DFT results

MnRu2Li (R-3m), at 12 GPa; PBEsol; V/N: 11.3 Å3/atom
CCl3F3Si (C2/m); HSE06+D3; V/N: 22.0 Å3/atom [experiment: volume = 21.24 Å³/atom (diffraction)]
Mg2PbZnSe4 (Pm); LDA; V/N: 25.6 Å3/atom
Hf2TiPd4P4 (Pm), -0.75% uniaxial strain along [001]; PBEsol; V/N: 15.7 Å3/atom